First-principles data

[GGA-PBEsol] RuCoSi2 in P21, -3% biaxial strain in the (001) plane: largest spin moment on one atom = 0.000 μB, energy relative to the unstrained cell = 23.61 meV/atom, mean in-plane stress, positive in tension = -11.37 GPa
[PET-MAD-S 1.6 (machine-learned potential)] Sc2Ta2GaAs in F222, -0.8% biaxial strain in the (010) plane: volume = 18 Å³/atom
[GGA-PBE] RuRh in Pm-3m: energy of formation = 0.5 eV/atom
[PET-OMAD-S (machine-learned potential)] Ba2TiSnO6 in P4mm, (001)-plane biaxial strain: +2%: volume = 14 Å³/atom
[GGA-PBE] Mg3ZnN in Pm-3m: energy of formation = -0.3 eV/atom
[GGA-PBEsol] MgTiNi2Bi2 in R3m, biaxially strained by +2% in the (0001) plane, cell otherwise fixed (remark: doubtful: the gap is so narrow that the bands may be crossed or inverted): calculated band gap = 0.1 eV
[GGA-PBE] AgBiSe2 in P3m1: volume = 33 Å³/atom; vs measured: AgBiSe2 (R-3m): volume = 24.77 Å³/atom (diffraction)
[LDA] AgAlTe2 in Amm2, at 2 GPa: volume = 25 Å³/atom; vs measured: AgAlTe2 (I-42d) at ambient pressure: volume = 29.31 Å³/atom (diffraction)
[GGA-PBEsol] CrFeTe2 in P-3m1: density of states within about 0.2 eV of the Fermi level = 0.472 states/eV per atom, mean Fermi velocity = 3.875 10⁵ m/s, spin polarisation near the Fermi level = 69.35 %, largest spin moment on one atom = 2.815 μB
[CHGNet 0.3.0 (machine-learned potential)] rhombohedral Al4C3 (remark: without LO-TO splitting): top optical phonon = 693 cm-1; vs measured: highest zone-centre phonon = 864 cm⁻¹ (the highest of six Raman-active modes, at room temperature, by Raman spectroscopy, on a powder)
[WC] K2TaNbO6 in P4/mmm: calculated smallest direct gap = 1.951 eV
[rVV10] Al2B4N5P in Cm: energy of formation = -0.8 eV/atom
[GGA-PBE] HfZrSiGeO8 in I-4m2: hole mass (harmonic mean over directions) = 2.689 m_e
[GGA-PBE] Mg2SSe in R-3m: volume = 19 Å³/atom
[rVV10] Ge2Sc2Te5 in P-3m1: bulk modulus = 36 GPa
[LDA] RhIrNiAl in R3m (remark: doubtful: it includes the strain energy of another functional's geometry): energy of formation = -0.2 eV/atom